Calculated properties

## MgZnO2 (Pmmn), +2.4% strain applied along the [001] axis
r2SCAN results
cell volume per atom: 9.6 A^3/atom

## MnCoPt3Ni3 (P-4m2)
PET-OMat-S (machine-learned potential) results
cell volume per atom: 13.1 A^3/atom

## TaVN2 (Pmm2)
r2SCAN results
cell volume per atom: 9.8 A^3/atom

## ScInN2 (P3m1)
r2SCAN results
cell volume per atom: 14.9 A^3/atom

## Sn4Ge3C (Pm)
PBE results
cell volume per atom: 26.3 A^3/atom

## magnesium tin nitride (R3m), at 10 GPa
SCAN results
cell volume per atom: 13.1 A^3/atom

## TaNbP2 (Pmm2)
PBE results
cell volume per atom: 16.0 A^3/atom

## alpha-tellurium dioxide, +1.5% (100) biaxial strain
PBEsol results
cell volume per atom: 14.6 A^3/atom
measured: unstrained TeO2 (P41212): volume 14.70 Å³/atom (diffraction)

## Hf2VN3 (P2/m), +2.4% (001) biaxial strain
PBEsol results
cell volume per atom: 10.9 A^3/atom

## BaSrTa2O6 (P4/mmm)
MACE-MPA-0 (machine-learned potential) results
cell volume per atom: 13.7 A^3/atom

## Pb6Se5Te (P-6m2)
PBEsol results
cell volume per atom: 36.0 A^3/atom

## willemite-II silicon nitride
PET-OMAD-S (machine-learned potential) results
cell volume per atom: 9.6 A^3/atom
measured: Si3N4 (P63/m): volume 10.40 Å³/atom (295 K, diffraction)

## BaZnCO3F2 (P63/m), -1.5% (10-10) biaxial strain
PBEsol results
cell volume per atom: 12.2 A^3/atom
measured: unstrained BaZnCO3F2 (P63/m): volume 12.56 Å³/atom (diffraction)

## SnPb2Ge3 (I-4m2), +1.5% uniaxial strain along [100]
PET-MAD-S 1.6 (machine-learned potential) results
cell volume per atom: 31.4 A^3/atom

## K3In3Bi2 (P-6m2)
PBEsol results
cell volume per atom: 36.2 A^3/atom

## HfPtS4 (P2/m), +1% strain applied along the [100] axis
MACE-MPA-0+D3(BJ) (machine-learned potential) results
cell volume per atom: 20.1 A^3/atom